First-principles data

| Formula | Space group | Case | Theory | Calculated minimum direct energy gap [eV] | observed |
|---|---|---|---|---|---|
| BiCsF4 | R-3m | 6 GPa | HSE06@PBE | 6.071 | - |
| ordered Mg0.5Zn0.5Sn2O5 | Amm2 | - | HSE06@PBE | 3.325 | - |
| chalcopyrite ZnSiP2 | - | - | WC | 1.169 | smallest direct gap 3.03 eV (80 K, thermoreflection) |
| GaCd2CuS4 | I-42m | biaxial ε∥ = -1.2%, (100) plane | HSE | 1.790 | - |
| ordered Cd0.5Zn0.5WO4 | P2 | +1.6% strain applied along the [001] axis | GGA-PBE | 2.939 | - |
| ordered BiSbS0.5Te2.5 | - | sheet | PBEsol+D3(BJ) | 0.976 | - |
| Ge2Si | C2/m | biaxial ε∥ = -0.5%, (001) plane | B3PW91 | 2.174 | - |
| NbScO4 | P-4m2 | 20 GPa | HSE | 3.803 | NbScO4 (monoclinic wolframite-type, P2/c) at ambient pressure: band gap 4.8 eV (powder, UV-vis diffuse reflectance) |
| Sc2GaN3 | P3m1 | P3m1 order with 17% unlike pairs | GGA-PBEsol | 2.409 | - |
| SnZrSr2O6 | I4/m | biaxial ε∥ = -0.75%, (001) plane | HSE06@PBE | 6.120 | - |
| anti-PbCl2-type Rb2S | - | - | WC | 2.076 | - |
| AlGa2As3 | I-4m2 | (001)-plane biaxial strain: +3%, cell clamped out of plane | GW (G₀W₀@PBE) | 0.803 | - |